monoclinic Ni2Ru2CoRh (space group Cm, #8) | DFT (r2SCAN) (remark: doubtful) | volume: 12 Å³/atom
monoclinic VTiTa2C3 (space group Cm, #8) | DFT (PBEsol) | volume: 11 Å³/atom
rhombohedral ordered Hg0.5Zn0.5S0.75Te0.25 (space group R3m, #160) | SOGGA | volume: 24 Å³/atom
orthorhombic Co4Ta3Ge4 (space group Immm, #71) | PET-OMat-S (machine-learned potential) | volume: 14 Å³/atom
orthorhombic Ru6WSi5 (space group Cmmm, #65) | PET-OMat-S (machine-learned potential) | volume: 13 Å³/atom
Zn3P2O8 (space group P-1), -1.5% uniaxial strain along [010] | DFT (r2SCAN) | volume: 11 Å³/atom [measured: unstrained Zn3P2O8 (C2/c): volume 12.80 Å³/atom (diffraction)]
monoclinic AlGa2B2As5 (space group Cm, #8), (010) in-plane biaxial strain of +1% | DFT (PBEsol) | volume: 19 Å³/atom
Ca2Pb (space group Pnma) | PET-OMat-S (machine-learned potential) | volume: 33 Å³/atom
monoclinic ordered Ta0.5Nb0.5N (space group Cm, #8) | DFT (r2SCAN) | volume: 13 Å³/atom
monoclinic Cr2Y2C3 (space group C2/m, #12) | MS-B86bl | volume: 13 Å³/atom
tetragonal GaCd2CuS4 (space group I-42m, #121), -1.5% [001] uniaxial strain | DFT (PBEsol) | volume: 21 Å³/atom
cubic Pt3Mo (space group Pm-3m, #221) | MEAM (force field) | volume: 15 Å³/atom
tetragonal Lu2YAs3 (space group I4/mmm, #139) | SevenNet-l3i5 (machine-learned potential) | volume: 24 Å³/atom
CO2 phase III, (010) in-plane biaxial strain of +1.5% | r2SCAN+D4 | volume: 14 Å³/atom [measured: unstrained CO2 (Pa-3): volume 14.82 Å³/atom (150 K, diffraction)]
tetragonal InCu2BS4 (space group I-4, #82) | SevenNet-0 (machine-learned potential) | volume: 18 Å³/atom
monoclinic ordered SnS0.25Se0.75 (space group C2/m, #12), -0.8% [001] uniaxial strain | PET-MAD-S 1.6 (machine-learned potential) | volume: 27 Å³/atom
TaTi3C2Al2 (space group Pmm2) | DFT (PBEsol) | volume: 14 Å³/atom
monoclinic Cu2GeSe3 (space group Cc, #9), +1% [100] uniaxial strain | PET-OMat-S (machine-learned potential) | volume: 22 Å³/atom [measured: unstrained Cu2GeSe3 (Cc): volume 21.48 Å³/atom (293 K, diffraction)]
trigonal Ni2RhCo7 (space group P3m1, #156) | DFT (PBEsol) | volume: 11 Å³/atom
rhombohedral Ga2Co4MnV (space group R-3m, #166) | DFT (PBEsol) | volume: 11 Å³/atom
COS (space group R3m) | optPBE-vdW | volume: 22 Å³/atom
hexagonal PtBaO3 (space group P6322, #182) | MACE-MPA-0 (machine-learned potential) | volume: 18 Å³/atom
α-AgSbS2 (space group C2/c, #15), C2 starting geometry | DFT (r2SCAN) | volume: 24 Å³/atom [measured: volume 23.17 Å³/atom (diffraction)]
Ag2TiF6 (space group P-31m) | rMS-RPBEl | volume: 16 Å³/atom
orthorhombic Hg4AuAgZr2 (space group Amm2, #38) | MACE-MPA-0 (machine-learned potential) (remark: doubtful: it relaxed to a cell whose proportions differ from the given one's by over 8%) | volume: 21 Å³/atom
tetragonal W5CoTa4 (space group P4/mmm, #123) | r2SCAN+rVV10 | volume: 16 Å³/atom
C7H6ClN3O4S2 (space group P1) | rVV10 (remark: doubtful: the cell isn't fully relaxed) | volume: 11 Å³/atom [measured: volume 11.34 Å³/atom (130 K, diffraction)]
hexagonal Al3Pd2U (space group P6/mmm, #191) | DFT (r2SCAN) (remark: not the ground state) | volume: 18 Å³/atom
1T-TiSe2 (space group P-3m1, #164), -0.75% [1-100] uniaxial strain | rev-vdW-DF2 | volume: 21 Å³/atom [measured: unstrained TiSe2 (P-3m1): volume 21.80 Å³/atom (diffraction)]
SiO2 (space group P6222), +1.6% uniaxial strain along [0001] | PET-OMat-S+D3(BJ) (machine-learned potential) | volume: 14 Å³/atom [measured: unstrained SiO2 (P6222): volume 13.23 Å³/atom (diffraction)]
orthorhombic ordered Ga0.5Al0.5Bi (space group Pmm2, #25) | PET-OMAD-S (machine-learned potential) | volume: 32 Å³/atom
Co2Cu3NiAl6 (space group Pm) | DFT (PBEsol) | volume: 12 Å³/atom